{"compound": "BiTeI (bismuth telluroiodide)", "space_group": "P3m1", "system": "on the r2SCAN+rVV10 structure", "lab value": "band gap 0.36 eV (trigonal polar layered, optical spectroscopy)", "method": "r²SCAN0", "computed band-gap energy [eV]": 2.43}
{"compound": "rutile osmium dioxide", "method": "PBE0", "computed band-gap energy [eV]": 1.24}
{"compound": "BaHo2CuO5", "space_group": "Pnma", "method": "r²SCANh", "remark": "4f levels left out", "computed band-gap energy [eV]": 3.00}
{"compound": "wakefieldite-(Nd) (neodymium vanadate)", "lab value": "optical gap 3.72 eV (zircon, single crystal, 298 K, direct, from Urbach-edge fit, optical absorption)", "method": "LDA", "remark": "4f levels left out", "computed band-gap energy [eV]": 2.97}
{"compound": "CsCl-type TlBr", "space_group": "Pm-3m", "lab value": "band gap 2.7 eV", "method": "r²SCANh", "computed band-gap energy [eV]": 2.80}
{"compound": "ErPdSb", "space_group": "F-43m", "lab value": "band gap 0.28 eV (polycrystal, Arrhenius slope of high-temperature resistivity)", "method": "PBE0", "remark": "4f levels left out", "computed band-gap energy [eV]": 1.00}
{"compound": "spinel zinc thiochromite", "method": "r²SCANh", "computed band-gap energy [eV]": 1.70}
{"compound": "Cs2Sb", "space_group": "Pnma", "system": "on the r2SCAN+rVV10 structure", "method": "HSE06", "remark": "it relaxed far from the starting structure", "computed band-gap energy [eV]": 0.88}
{"compound": "empressite (AgTe)", "system": "on the r2SCAN structure", "lab value": "band gap 0.73 eV (orthorhombic)", "method": "HSE06 with spin-orbit coupling", "computed band-gap energy [eV]": 0.73}
{"compound": "tausonite (STO)", "lab value": "band gap 3.25 eV (perovskite, indirect)", "method": "MS2", "computed band-gap energy [eV]": 2.19}
{"compound": "Pd3P2S8", "space_group": "P-3m1", "system": "on the r2SCAN+rVV10 structure", "lab value": "optical gap 2.2 eV (approximate value)", "method": "mBJ", "computed band-gap energy [eV]": 1.82}
{"compound": "cubanite (CuFe2S3)", "method": "PBE", "computed band-gap energy [eV]": 0.23}
{"compound": "monoclinic NiP2", "space_group": "C2/c", "system": "on the r2SCAN structure", "lab value": "band gap 0.5 eV (monoclinic, polycrystal, thermal gap, extrapolated to 0 K, resistivity versus temperature)", "method": "LAK", "computed band-gap energy [eV]": 0.65}
{"compound": "Zn3P2S8", "space_group": "P-4n2", "system": "on the r2SCAN structure", "lab value": "band gap 3.12 eV (optical)", "method": "QSGW with the vertex", "computed band-gap energy [eV]": 4.39}
{"compound": "SrHI3O9", "space_group": "P2_1/c", "method": "HSE06, corrected for spin-orbit coupling", "computed band-gap energy [eV]": 4.68}
{"compound": "CsSmCdSe3", "space_group": "Cmcm", "lab value": "band gap 2.45 eV (single crystal, (001) face)", "method": "vdW-DF-cx", "remark": "4f levels left out", "computed band-gap energy [eV]": 2.02}
{"compound": "CsCdInTe3", "space_group": "C2/c", "system": "on the r2SCAN+rVV10 structure", "lab value": "band gap 1.78 eV (monoclinic)", "method": "HISS", "computed band-gap energy [eV]": 2.39}
{"compound": "stibnite antimony sulfide", "lab value": "band gap 1.7 eV (orthorhombic, 300 K)", "method": "r2SCAN", "computed band-gap energy [eV]": 1.56}
{"compound": "La2ZrS5", "space_group": "Pnma", "system": "on the r2SCAN structure", "method": "evGW0", "computed band-gap energy [eV]": 2.48}
{"compound": "Zn2In2S5", "space_group": "R3m", "lab value": "band gap 2.65 eV (IIIa, 77 K, direct, E perpendicular to c, reflection)", "method": "HSE06", "computed band-gap energy [eV]": 0.78}
{"compound": "CeRu4Sb12", "space_group": "Im-3", "lab value": "optical gap 0.05 eV (filled skutterudite, zero gap from resistivity, optical)", "method": "B3LYP", "computed band-gap energy [eV]": 0.00}
{"compound": "plattnerite (lead dioxide)", "lab value": "optical gap 1.7 eV (β)", "method": "r²SCAN+rVV10", "computed band-gap energy [eV]": 0.00}
{"compound": "KAg2SbS4", "space_group": "I-42m", "method": "r²SCANh", "computed band-gap energy [eV]": 1.44}
{"compound": "SrBi2Nb2O9 (strontium bismuth niobate)", "space_group": "Cmc2_1", "system": "on the r2SCAN structure", "lab value": "band gap 3.43 eV (orthorhombic)", "method": "QSGW with the vertex", "computed band-gap energy [eV]": 4.56}
{"compound": "Na2Ti6O13 (sodium hexatitanate)", "space_group": "C2/m", "system": "on the r2SCAN structure", "lab value": "band gap 3.5 eV (powder)", "method": "HSE06", "computed band-gap energy [eV]": 4.65}
{"compound": "wurtzite gallium nitride", "lab value": "band gap 3.39 eV (2H, 300 K)", "method": "BEEF-vdW", "computed band-gap energy [eV]": 1.70}
{"compound": "marcasite-type iron diselenide", "space_group": "Pnnm", "lab value": "band gap 1.0 eV (orthorhombic)", "method": "PBE+U", "computed band-gap energy [eV]": 0.00}
{"compound": "filled skutterudite CeFe4P12", "space_group": "Im-3", "system": "on the r2SCAN structure", "lab value": "band gap 0.1 eV (filled skutterudite, NMR)", "method": "PBE0", "computed band-gap energy [eV]": 1.84}
{"compound": "monoclinic cupric oxide", "space_group": "C2/c", "method": "HSE06+D3", "computed band-gap energy [eV]": 2.81}
{"compound": "NaInTe2", "space_group": "I4/mcm", "system": "on the r2SCAN+rVV10 structure", "method": "G0W0 from HSE06", "computed band-gap energy [eV]": 1.79}
{"compound": "Tl2Te (thallium(I) telluride)", "space_group": "C2/c", "method": "B3LYP", "remark": "it relaxed far from the starting structure", "computed band-gap energy [eV]": 1.73}
{"compound": "Zn2PN3", "space_group": "Cmc21", "system": "on the r2SCAN structure", "lab value": "optical gap 3.7 eV (at an unstated temperature, by diffuse reflectance spectroscopy, on a powder)", "method": "G0W0 from r²SCAN", "computed band-gap energy [eV]": 4.43}